First-principles data

Task: estimate the WC result for Na2CaH2Cl2 (P4/mmm).
Answer: conduction-band effective mass 0.61 m0

Task: estimate the r²SCAN result for RuCo2NiSi8 (Cm) (at 12 GPa).
Answer: calculated VBM–CBM gap 0.0 eV

Task: estimate the PBE result for GeGaSbS4 (I-4m2).
Answer: lowest zone-center optical phonon frequency (negative if imaginary) -128.4 cm-1

In the lab, unstrained GaN (P63mc) shows a highest zone-centre phonon of 692 cm⁻¹ (300 K, inelastic x-ray scattering).
Task: estimate the Stillinger-Weber (force field) result for gallium nitride (-1.2% uniaxial strain along [1-100]) (remark: without LO-TO splitting).
Answer: highest Γ-point phonon frequency 871 cm-1

Q: What does PBE give for CoNi3Si8 (C2/m)?
A: The V/N is 13 Å3/atom.

Task: estimate the MACE-MPA-0 (machine-learned potential) result for W2GeSi3 (Cm) (-3.6% biaxial strain in the (001) plane).
Answer: energy relative to the unstrained structure 64.42 meV/atom and average in-plane normal stress (+ tensile, − compressive) -21.02 GPa

Task: estimate the PBE result for titanium orthosilicate (R-3m) (at 8 GPa).
Answer: lattice parameter a 5.315 Å, unit-cell parameter c 28.37 Å, mass density 2.009 g/cm3, nearest-neighbor distance averaged over all atoms 1.666 Å, minimum first-shell distance around Ti 1.750 Å and longest center-to-vertex distance in the Ti coordination polyhedron 1.794 Å

Task: estimate the PBE result for Pb2SSe (C2/m).
Answer: shortest interatomic distance involving Pb 2.998 Å

Q: What does PBE give for YAl3N4 (C2/m) (on the lattice of YSc3N4)?
A: The nearest-neighbor distance averaged over all atoms is 1.992 Å and the average Al-site bond length (6 nearest neighbors) is 2.269 Å.

When unstrained WSe2 (P63/mmc) is measured, the highest zone-centre phonon is 310 cm⁻¹ (resonant Raman scattering).
Q: What does GFN1-xTB (tight binding) give for 2H-tungsten diselenide (P63/mmc) (+3% uniaxial strain along [11-20], other dimensions held) (remark: without LO-TO splitting)?
A: The highest Γ-point phonon frequency is 305 cm-1.

Task: estimate the r²SCAN result for Pd2InGe (Pmn21).
Answer: calculated VBM–CBM gap 0.0 eV

Q: What does PBE give for PbSnSeTe (P4/mmm) (-1% uniaxial strain along [110])?
A: The calculated VBM–CBM gap is 0.0 eV.

Task: estimate the HSE06@PBE result for Mg3ZnS3Se (Pmm2) (-3% biaxial strain in the (001) plane, other dimensions held).
Answer: calculated min. direct gap 3.865 eV

Task: estimate the LDA result for ZnHgI4 (P-4m2) (-1.6% uniaxial strain along [100]).
Answer: calculated VBM–CBM gap 1.6 eV

Q: What does PET-OMat-S (machine-learned potential) give for In2NTe (R-3m)?
A: The bulk modulus B_0 is 75 GPa.

Task: estimate the GLLB-SC result for calcium phosphide (P-3m1) (+2% uniaxial strain along [11-20]).
Answer: harmonic average of the effective mass of holes over crystal directions 0.501 m0